First-principles data

PET-OMat-S (machine-learned potential) run on AlTa₃C₂ MAX phase, -1.2% biaxial strain in the (10-10) plane finished: volume = 13.2 Å³ per atom; vs measured: unstrained AlTa3C2 (P63/mmc): volume = 13.18 Å³/atom (293 K, diffraction)
DFT (PBEsol) run on ZnMgO₂ in No. 166, -4.5% biaxial strain in the (0001) plane finished: static dielectric constant = 13.1
optB88-vdW run on ZnCd₃S₄ in No. 8 finished: electron effective mass = 0.13 electron masses
DFT-LDA run on I-gold monobromide in No. 141, +1% biaxial strain in the (110) plane (remark: doubtful: it relaxed to a cell whose proportions differ from the given one's by over 8%) finished: calculated band gap = 1.00 eV